DFT results

PET-OMAD-S (machine-learned potential) gives C2 Si1 Ta1 in P3m1 a bulk modulus of 210 GPa.
r2SCAN+rVV10 predicts that a sheet of Bi2InSb3Te9 (remark: doubtful) has an E_vac − E_CBM of 4.53 eV.
r2SCAN gives Ge1 Ti1 in P-3m1 a density of states N(E) averaged over approximately EF ± 0.2 eV of 0.828 states/eV per atom.
Experimentally, unstrained AlSb (F-43m) has a band gap of 1.63 eV (300 K, bulk). GW (G0W0@LDA) gives wurtzite aluminum antimonide (-1.2% (0001) biaxial strain) a calculated E_gap of 1.36 eV.
PBE predicts that S1 Se2 Te2 Zn5 in R3m (+1.2% [11-20] uniaxial strain) (remark: doubtful: the differences between the cells may be largely numerical noise or rounding) has an electron band mass of 0.09 m0.
PET-OMAD-S+D3(BJ) (machine-learned potential) predicts that Ge1 Sb1 Se1 in Pnna (+1.5% (001) biaxial strain) has an energy difference ΔE with respect to the unstrained lattice of 2.084 meV atom⁻¹ and a mean biaxial stress (tension positive) of 0.774 GPa.
Tersoff (force field) gives zinc-blende SiGe in F-43m (+1.2% biaxial strain in the (110) plane) an average volume per atom of 21.6 Å³ per atom.
As measured, TiCl4 (phase not stated) has a density of 2.06 g/cm³ (194 K, solid). PBE+D3(BJ) predicts that titanium tetrachloride (TiCl₄) in P2/c has a volumetric mass density of 2.561 g/cm3, a mean NN distance of 2.258 Å, a unit-cell edge length a of 6.091 Å, a lattice parameter b of 7.184 Å, a unit-cell edge length c of 5.910 Å and a lattice angle β of the conventional cell of 108.0 deg.
PET-MAD-S 1.6+D3(BJ) (machine-learned potential) gives As1 Br1 Mo1 in R3m (at p = 1 GPa) a lowest zone-centre optic mode frequency (negative when imaginary) of 145.8 cm^-1.
Measurements on RuAl (Pm-3m) at ambient pressure find a = 2.992 Å (quoted from Fleischer et al.). Measurements on RuAl (B2, Pm-3m) at ambient pressure find a density of 7.95 g/cm³. PBE predicts that B2 ruthenium aluminide (at p = 2.5 GPa) has a unit-cell edge length a of 2.991 Å, a volumetric mass density of 7.944 g/cm3, a mean NN distance of 2.591 Å, a shortest bond length from Al to its first coordination sphere of 2.591 Å, a longest Al–X distance (X = first-shell neighbor) of 2.591 Å and a volume change of -1.186 %.
rev-vdW-DF2 gives B1 Fe1 N2 in P-6m2 an average volume per atom of 10.7 Å³ per atom.
PBEsol gives C1 Mn1 S1 V1 in P3m1 (+2.4% (0001) biaxial strain) an average volume per atom of 10.9 Å³ per atom.
PBE predicts that Zn3SO2 in Cmc21 (+1.5% biaxial strain in the (001) plane) has an electron band mass of 0.15 m0.
When unstrained HgCl (I4/mmm) is measured, the band gap is 3.5 eV. r2SCAN predicts that calomel (mercurous chloride) (+1% (100) biaxial strain) has a calculated E_gap of 2.65 eV.
PBEsol gives ordered HgSe₀.₅Te₀.₅ in R3m a calculated E_gap of 0.00 eV.
rigid-ion Morse (force field) predicts that Ba2 O6 Sn1 Zr1 in P4/mmm (+1.5% [001] uniaxial strain) has an energy difference ΔE with respect to the unstrained lattice of 2.628 meV atom⁻¹ and a uniaxial stress (tension positive) of 3.804 GPa.
PET-MAD-S 1.6+D3(BJ) (machine-learned potential) gives Be4I5Br3 in P1 an average volume per atom of 31.7 Å³ per atom.
r2SCAN gives Ca1 Mn2 S3 in P-3m1 a calculated E_gap of 0.62 eV.
SevenNet-0 (machine-learned potential) predicts that Ge2 O5 Zn1 in P-1 has a lowest zone-centre optic mode frequency (negative when imaginary) of 93.99 cm^-1.
Measurements on unstrained BaCl2 (Fm-3m) find a volume of 32.95 Å³/atom (diffraction). PET-MAD-S 1.6 (machine-learned potential) predicts that cubic barium chloride (-1.5% [001] uniaxial strain) has an average volume per atom of 32.7 Å³ per atom.
LDA gives Nb1 S5 Ta1 in I4mm a formation energy of -0.62 eV atom⁻¹.
Experimentally, unstrained As1 Be1 Li1 (ZrSiS type, P4/nmm) has a = 3.749, c = 6.219 Å (single crystal, X-ray diffraction) and a density of 3.41 g/cm³ (single crystal). LDA predicts that As1 Be1 Li1 in P4/nmm (-1% [100] uniaxial strain) has a unit-cell edge length c of 6.083 Å, a volumetric mass density of 3.697 g/cm3, a mean NN distance of 2.389 Å, a shortest bond length from As to its first coordination sphere of 2.287 Å, a longest As–X distance (X = first-shell neighbor) of 2.301 Å and a ⟨ε⊥⟩ of 0.113 %.
PET-MAD-S 1.6 (machine-learned potential) gives cryolite-type sodium hexafluoroyttrate an average volume per atom of 14.0 Å³ per atom.
PBEsol gives Br12 Pt1 Rb4 Ti1 in P-3m1 (-1.6% (0001) biaxial strain) an out-of-plane strain normal to (0001) of 0.521 %.